Simulation summary

formula & symmetry & case & method & remark & highest optical phonon frequency at Γ [cm-1] & experiment \\
\hline
Cd3Zn3S5Se & P3m1 & - & PBEsol & without LO-TO splitting & 335 & - \\
SnSi$_5$ (tin silicide) & P3m1, No. 156 & - & r2SCAN & without LO-TO splitting & 493 & - \\
ZnTiO3 & Pna21 & +3% biaxial strain in the (001) plane, other dimensions held & PET-OMat-S+D3(BJ) (machine-learned potential) & without LO-TO splitting & 751 & - \\
TiAl & P-6m2 & -2% biaxial strain in the (0001) plane & EAM (force field) & without LO-TO splitting & 285 & - \\
trigonal Te & - & uniaxially strained by +2.4% along [1$\bar{1}$00] & PBEsol & without LO-TO splitting & 127 & unstrained Te (P3221): highest zone-centre phonon = 141 cm⁻¹ (Raman at room temperature) \\
YScN$_2$ (yttrium scandium nitride) & P4/mmm, No. 123 & - & WC & without LO-TO splitting & 526 & - \\
RuNiAl2 & P4/mmm & +3% biaxial strain in the (001) plane & PBE & without LO-TO splitting & 387 & - \\
SnS$_2$O$_6$ & Pa$\bar{3}$, No. 205 & - & PBEsol & without LO-TO splitting & 938 & - \\
Ti$_2$ReRu intermetallic & Fm$\bar{3}$m, No. 225 & - & PBE & without LO-TO splitting & 284 & - \\
CdHgTe$_2$ (cadmium mercury telluride) & P3m1, No. 156 & - & PBEsol & without LO-TO splitting & 143 & - \\
RbN2 & I4/mmm & -0.75% biaxial strain in the (100) plane & LDA & without LO-TO splitting & 1957 & - \\
CdI2-type RhTe$_2$ & - & - & PBE+D3(BJ) & without LO-TO splitting & 197 & - \\